At the r2SCAN level, TiZrTaSe6 (P3m1) shows a calculated band gap of 0.00 eV.

At the PBEsol level, Ca$_4$As$_2$HBr (#166) shows a calculated band gap of 1.36 eV.

According to HSE06, InVO4 (Cmcm) has a calculated band gap of 4.71 eV.

According to LDA, Nb$_3$HfP$_4$ (#221) has a calculated band gap of 0.00 eV.

According to HSE06, Fe$_2$YGeSi (#107) ((001) biaxial strain, ε = +0.75%) has a calculated band gap of 0.00 eV.

At the HSE06 level, ZnHgPb$_2$Te$_4$ (#25) shows a calculated band gap of 0.57 eV.

According to RS-DDH, Zn2CdHgS3Se (Pm) (+2.4% biaxial strain in the (001) plane) has a calculated band gap of 1.58 eV.

According to SCAN, Zn$_4$NiLa (#187) has a calculated band gap of 0.00 eV.

According to PBEsol+SOC, zinc-blende GeC (#216) has a calculated band gap of 1.50 eV.

According to B1WC, AlGa$_2$N$_2$P (#44) ((100) biaxial strain, ε = +1.5%) has a calculated band gap of 0.83 eV.

At the DD-RSH-CAM level, CaSrTe$_2$ (#123) shows a calculated band gap of 2.70 eV.

According to HSE06, Er$_2$Ba$_2$O$_5$ (#12) has a calculated band gap of 4.34 eV.

According to HSE06, LaTi2Ge4 (I4/mmm) has a calculated band gap of 0.00 eV.

At the HSE06 level, SnGe$_3$ (#44) shows a calculated band gap of 0.00 eV.

At the PBEsol level, Hg$_6$S$_5$Se (#156) shows a calculated band gap of 0.00 eV.

At the PBE0-1/3 level, BiSbO$_3$ (#33) (uniaxially strained by +3% along [100], zero transverse strain) shows a calculated band gap of 4.63 eV.

At the HSE06 level, Ag$_2$Ba$_2$SeTeH$_2$ (#99) shows a calculated band gap of 2.36 eV.

At the M11-L level, rock-salt CaO (Fm-3m) (+0.8% uniaxial strain along [110]) shows a calculated band gap of 4.26 eV. In experiments on unstrained CaO (Fm-3m), the band gap is 7.0 eV.

According to r2SCAN, CrB-type NbB (under biaxial strain of +1.6% in the (001) plane, other dimensions fixed) has a calculated band gap of 0.00 eV. Experiment gives unstrained NbB (Cmcm) a band gap of 0 eV (a metal, no gap).

At the SG4 level, Si (Ia-3) (at 8 GPa) shows a calculated band gap of 0.00 eV. In the lab, Si (BC8, Ia-3) at ambient pressure shows a band gap of 0.03 eV (direct).

At the HSE06 level, rock-salt SrS (Fm-3m) shows a calculated band gap of 3.39 eV. Experimentally, it has a band gap of 4.1 eV (298 K).

At the HSE06 level, ZnCoMn$_2$ (#99) (P = 5 GPa) (remark: doubtful: it relaxed to a cell whose proportions differ from the given one's by over 8%) shows a calculated band gap of 0.00 eV.

According to HISS, InNi$_3$ (#194) has a calculated band gap of 0.00 eV. Measurements on InNi3 (P63/mmc) find a band gap of 0 eV (a metal, no gap).

At the PBEsol level, In$_2$CrSbO$_8$ (#65) shows a calculated band gap of 0.38 eV.

At the PBEsol level, RhCaF$_6$ (#148) shows a calculated band gap of 0.00 eV.

According to r2SCAN+SOC, Zn$_5$Zr (#10) has a calculated band gap of 0.00 eV.

According to HISS, SnLa$_2$MgO$_6$ (#148) has a calculated band gap of 7.09 eV.

According to revPBE0, LaBaS$_2$F (#129) (under biaxial strain of +1% in the (100) plane, other dimensions fixed) has a calculated band gap of 2.22 eV.

According to PBEsol+SOC, EuMg$_2$As$_2$ (#164) (under biaxial strain of -1.5% in the (0001) plane, other dimensions fixed) has a calculated band gap of 0.00 eV.

At the r2SCAN+D3(BJ)-ATM level, MgBaOS (#186) shows a calculated band gap of 3.99 eV.

According to r2SCAN+SOC, W$_4$Ta$_5$ (#164) has a calculated band gap of 0.00 eV.

At the M05 level, Cd$_3$Ca$_2$SrO$_6$ (#12) shows a calculated band gap of 3.84 eV.